First-principles data

Task: estimate the GFN1-xTB (tight binding) result for MoS8SnW2 (P-6m2, No. 187) (remark: doubtful: it relaxed to a cell whose proportions differ from the given one's by over 8%).
Answer: calculated E_gap 0.55 eV

Task: estimate the DFT (LDA) result for B2N3Sc (C2/m, No. 12) (remark: doubtful: the cells may differ in a second way, such as a distortion that only some of them made, so their differences needn't come from the stated change).
Answer: reciprocal of the direction-averaged inverse hole effective mass 1.997 mₑ

Task: estimate the MACE-MPA-0 (machine-learned potential) result for MoN2Nb (P-6m2, No. 187).
Answer: second-order elastic constant C44 77.48 GPa, ν_VRH 0.351, longitudinal sound speed in the polycrystalline material 7.470 km/s, vt (polycrystal) 3.577 km/s and Debye temperature from elastic wave velocities 546.3 K

Q: What does DFT (LDA) give for a sheet of BiAsS3?
A: The electron affinity (EA) is 5.49 eV.

Q: What does PBE+U give for Mg3O4Zn (Pm-3m, No. 221) (uniaxial [110] strain of +1%)?
A: The energy relative to the unstrained structure is 0.593 meV/atom and the tension-positive uniaxial stress is 2.577 GPa.

Task: estimate the DFT (PBEsol) result for Ge4S2SeTe (Cm, No. 8) (uniaxial [001] strain of -1.5%).
Answer: longest Ge–neighbour distance in the first coordination sphere 3.051 angstrom and avg. transverse strain εT 0.526 %

Q: What does PET-OMat-S (machine-learned potential) give for CdHgS2 (P3m1, No. 156) (uniaxial [11-20] strain of -2%)?
A: The energy relative to the unstrained structure is 1.522 meV/atom and the tension-positive uniaxial stress is -0.932 GPa.

Task: estimate the GFN1-xTB (tight binding) result for SiSn (P63mc, No. 186).
Answer: shear modulus (VRH average) 21.40 GPa, E_VRH 57.73 GPa, second-order elastic constant C11 89.13 GPa, second-order elastic constant C12 51.59 GPa, second-order elastic constant C13 41.98 GPa and second-order elastic constant C33 125.8 GPa

Q: What does PET-MAD-S 1.6 (machine-learned potential) give for AlInPSb (P3m1, No. 156)?
A: The average volume per atom is 27.2 A^3/atom.

Q: What does DFT (LDA) give for GeHgIr4Mn2 (R-3m, No. 166) (at the lattice parameters of Mn2Co4HgGe)?
A: The net spin moment is 0.93 μB/atom.

Task: estimate the DFT (PBEsol) result for CCsNS (Pnma, No. 62) (strained +1.2% in shear between [010] and [001]).
Answer: calculated minimum vertical band gap 4.184 eV

Task: estimate the HSE06@PBE result for F3Lu (P-3c1, No. 165) (uniaxial [0001] strain of +2.4%).
Answer: calculated minimum vertical band gap 10.68 eV

Q: What does DFT (PBEsol) give for CuMgO2 (P3m1, No. 156) (remark: doubtful)?
A: The net spin moment is 0.15 μB/atom.

Q: What does CHGNet 0.3.0 (machine-learned potential) give for Bi3Tl5 (I4/mcm, No. 140) (uniaxial [100] strain of +1.5%)?
A: The average volume per atom is 33.8 A^3/atom.

Q: What does DFT (LDA) give for S5Sn3Zn2 (I4/mmm, No. 139)?
A: The average volume per atom is 20.7 A^3/atom.

Task: estimate the DFT (r2SCAN) result for Hf3Nb3C4 (P3m1) (at 5 GPa).
Answer: ΔV/V -2.659 %

Task: estimate the PET-OMAD-S (machine-learned potential) result for PbSSeSn (R3m, No. 160).
Answer: formation energy per atom -0.49 eV per atom

Task: estimate the PBE+D4 result for fluorite-type H2La (Fm-3m, No. 225) (initial space group I4/mmm).
Answer: average volume per atom 14.5 A^3/atom
As measured, H2La (Fm-3m) has a volume of 15.17 Å³/atom (diffraction).

Task: estimate the PET-OMat-S+D3(BJ) (machine-learned potential) result for MgCd3Zn2S6 (P3m1) (-2% biaxial strain in the (0001) plane).
Answer: energy relative to the unstrained structure 6.076 meV/atom and average of the two in-plane principal stresses (tension taken as positive) -2.177 GPa

Q: What does DFT (r2SCAN) give for AlO3Y (R-3c, No. 167)?
A: The calculated minimum vertical band gap is 5.784 eV.

Task: estimate the DFT (PBEsol) result for O6OsTc (P4/mmm, No. 123) (uniaxial [001] strain of +1%).
Answer: avg. transverse strain εT -0.092 %

Q: What does SCAN give for HfNbN2 (C2) (remark: doubtful: it includes the strain energy of another functional's geometry)?
A: The formation energy per atom is -1.55 eV per atom.

Task: estimate the DFT (LDA) result for Ge5Si (P21, No. 4).
Answer: me* 0.12 mₑ

Q: What does DFT (PBEsol) give for 4H-ZnS (P63mc) (started as P63mc (form 1))?
A: The formation energy per atom is -0.83 eV per atom.
Experimentally, ZnS (sphalerite, F-43m) has a formation enthalpy of -202.9 kJ/mol, or -1.051 eV/atom (298 K).